Q: What does PET-MAD-S 1.6 (machine-learned potential) give for ordered LiSi₀.₅Ge₁.₅As₃ (P1, no. 1)?
A: The bulk modulus B is 49 GPa.

Task: estimate the GGA-PBEsol result for TlNi₃O₆ (thallium nickel oxide) (C2/m, no. 12).
Answer: V/N 13.0 Å^3/atom

Q: What does PET-OMat-S (machine-learned potential) give for FeCoPd₂Mn₂Ni₂ (P2/m, no. 10)?
A: The S-wave velocity of the polycrystalline material is 2.525 km/s and the Debye temperature from elastic constants is 354.9 K.

Task: estimate the r2SCAN+D3(BJ) result for a neutral O vacancy (next to 3 Ga and 2 Mg) in MgGaAlO₄ (magnesium gallium aluminum oxide) (C2/m, no. 12) (42-atom cell, μi = μi(pure element)) (remark: doubtful: it includes the strain energy of another functional's geometry).
Answer: formation energy 5.55 eV

Q: What does GGA-PBEsol give for ordered Cd₀.₇₅Zn₀.₂₅S₀.₇₅Te₀.₂₅ (R3m, no. 160) (remark: doubtful)?
A: The mean clamped-ion dielectric constant is 7.452 and the zero-frequency electronic refractive index (directional average) is 2.730.

Task: estimate the DFT-LDA result for a neutral Ge vacancy (site 2 of 7) in Ge7Si (Pm) (32-atom cell, Si-rich) (remark: doubtful: it includes the strain energy of another functional's geometry).
Answer: formation energy 2.58 eV

Q: What does HSE give for Bi substituting for Sn (next to 4 Ge) in Si3Ge2Sn (Cm) (1 in 6)?
A: The theoretical widest gap in the density of states around EF is 0.415 eV and the theoretical electronic gap between occupied and empty levels is 0.000 eV.

Task: estimate the HISS result for an isolated sheet of WSTe (Imm2, no. 44) (thickness of 2 layers).
Answer: theoretical smallest valence-to-conduction band gap at the same k-point 1.718 eV and orientationally averaged effective hole mass (harmonic average) 2.128 m0

Task: estimate the BEEF-vdW result for a Na atom occupying a Fe lattice site in Heusler FeCo₂Ga (1/8 substitution) (remark: doubtful: the average over energy may be far from the value at the Fermi level itself, and can even change the other way).
Answer: density of electronic states g(E) within roughly 0.4 eV on either side of the Fermi level 0.488 states/eV per atom and spin polarization near the Fermi level -0.76 %

Q: What does AM05 give for a neutral Y vacancy in Y-Ni-Sn compound Y₁₂Ni₆Sn (Im3̄, no. 204) (simulation box of 38 atoms)?
A: The density of electronic states g(E) within roughly 0.4 eV on either side of the Fermi level is 0.886 states/eV per atom.

Task: estimate the TASK result for B substituting for C in LiCoC4O4 (P-43m) (12.5% B).
Answer: net spin magnetisation per cell 1.002 μB and maximum site-projected spin moment 0.634 μB

Task: estimate the HISS result for an Ir atom occupying an In lattice site (6-fold site) in Ni-In compound Ni₂In₃ (P3̄m1, no. 164) (1/18 substitution).
Answer: density of electronic states g(E) within roughly 0.4 eV on either side of the Fermi level 0.302 states/eV per atom

Task: estimate the r2SCAN-L result for ordered GaSe₀.₃₇₅S₀.₆₂₅ (P3m1, no. 156).
Answer: theoretical widest gap in the density of states around EF 1.626 eV and theoretical electronic gap between occupied and empty levels 1.626 eV

Q: What does PBEsol+DMFT give for the Cr-Mn-Ni compound CrMn₂Ni (Fm3̄m, no. 225)?
A: The long-time d-shell moment in the paramagnet (maximum over sites) is 1.832 μB and the largest instantaneous d-electron local moment is 2.653 μB.

Q: What does SevenNet-l3i5 (machine-learned potential) give for a neutral Cs interstitial in CsTiO6I (P312) (27-atom cell, from the pure elements)?
A: The formation energy is -1.59 eV.

Task: estimate the HSE result for a Ni atom occupying a Co lattice site in Co-Au-Sn compound CoAuSn₆ (R3̄, no. 148) (1/4 substitution).
Answer: density of electronic states g(E) within roughly 0.4 eV on either side of the Fermi level 0.334 states/eV per atom

Task: estimate the PET-OMat-S+D3(BJ) (machine-learned potential) result for BiSbS₂I₂ (Pmn2₁, no. 31).
Answer: formation energy from the elements -0.59 eV per atom

Q: What does GGA-PBEsol give for a (010) slab of Sr-Ag compound Sr₄Ag (Fdd2, no. 43) (slab thickness = 7.5 Å)?
A: The surface energy σ is 0.49 J/m².

Task: estimate the r2SCAN+rVV10 result for ThCr2Si2-type RbCo₂Se₂.
Answer: density of electronic states g(E) within roughly 0.2 eV on either side of the Fermi level 0.527 states/eV per atom, spin polarization near the Fermi level -59.81 % and maximum site-projected spin moment 2.217 μB
When it is measured, the ordered moment is 0.59 μB (single crystal, for Co, SQUID-VSM magnetisation).

Task: estimate the optB88-vdW result for a neutral Pd-on-Ta antisite defect in Ta-Nb-Pd compound TaNb₆Pd (I4/mmm, no. 139) (simulation box of 32 atoms).
Answer: density of electronic states g(E) within roughly 0.4 eV on either side of the Fermi level 0.969 states/eV per atom

Q: What does r²SCAN give for a neutral Ta vacancy in Ta-Ir-Al compound TaIr₃Al₂ (P4/mmm, no. 123) (simulation box of 24 atoms)?
A: The density of electronic states g(E) within roughly 0.4 eV on either side of the Fermi level is 0.372 states/eV per atom.

Q: What does HSE06+D3 give for an isolated sheet of YHBrI (P3̄m1, no. 164) (1-layer slab) (remark: doubtful)?
A: The electron affinity is 2.29 eV.

Q: What does PET-OMAD-S (machine-learned potential) give for Al₈N₂P₄SbAs (Amm2, no. 38)?
A: The S-wave velocity of the polycrystalline material is 3.772 km/s and the Debye temperature from elastic constants is 474.5 K.

Q: What does GGA-PBEsol give for a Sb atom occupying a Si lattice site (4-fold site) in IrNiSi₄ (iridium nickel silicide) (R3̄m, no. 166) (1/16 substitution)?
A: The density of electronic states g(E) within roughly 0.4 eV on either side of the Fermi level is 0.267 states/eV per atom.

Q: What does DFT-LDA give for YAgAl (P-6m2)?
A: The density of electronic states g(E) within roughly 0.2 eV on either side of the Fermi level is 0.574 states/eV per atom.

Task: estimate the PET-OMat-S (machine-learned potential) result for a (100) slab of Co-Ni compound CoNi (Pnma, no. 62) (slab thickness = 8.5 Å).
Answer: surface energy σ 2.23 J/m²

Task: estimate the r2SCAN+rVV10 result for a neutral Ti vacancy in a sheet of ZrTi3Te8 (36-atom cell, from the pure elements) (remark: doubtful).
Answer: formation energy 4.28 eV

Task: estimate the HSE03 result for the (100) surface of Sr2CuFeO3S (P4/nmm) (3.8 Å film).
Answer: maximum site-projected spin moment 3.834 μB

Task: estimate the r²SCAN result for an Y atom occupying a Sr lattice site in Sr-Ca-Au compound Sr₂Ca₂Au (C2/m, no. 12) (1/12 substitution) (remark: doubtful: the cells may differ in a second way, such as a distortion that only some of them made, so their differences needn't come from the stated change).
Answer: density of electronic states g(E) within roughly 0.4 eV on either side of the Fermi level 1.005 states/eV per atom

Q: What does GGA-PBEsol give for the Rh-Co compound RhCo (P3̄m1, no. 164)?
A: The net spin moment is 0.87 μ_B/atom.

Q: What does r²SCAN give for a Te atom occupying a Cu lattice site in infinite-layer CaCuO₂ (1/8 substitution)?
A: The density of electronic states g(E) within roughly 0.4 eV on either side of the Fermi level is 0.133 states/eV per atom.

Q: What does HSE give for Sb₂InS₄Cl (P1̄, no. 2)?
A: The theoretical band gap is 1.89 eV.
Experimentally, Sb2InS4Cl (C2/m) has a band gap of 1.8 eV (UV-vis diffuse reflectance).